We ran HSE06 hybrid DFT on a MgPb3S2Se2(10-10) slab (space group R-3m, rhombohedral) (3.6 Å film) and found that its calculated band gap E_g is 0.83 eV.
When ZrNiIr (space group Imma) is calculated with r2SCAN meta-GGA, the calculated band gap E_g is 0.00 eV.
We ran HSE06 hybrid DFT on Ba2SrIn2As4 (space group C2/m, monoclinic) and found that its calculated band gap E_g is 0.60 eV.
As measured, Cd0.5Zn0.5S0.5Se0.5 (wurtzite, P63mc) has a band gap of 2.43 eV (film, 300 K, optical transmission). When a CdZnSSe(110) slab (space group Pmn21, orthorhombic) (14.0 Å film) is calculated with PBEsol+D3, the calculated band gap E_g is 1.63 eV.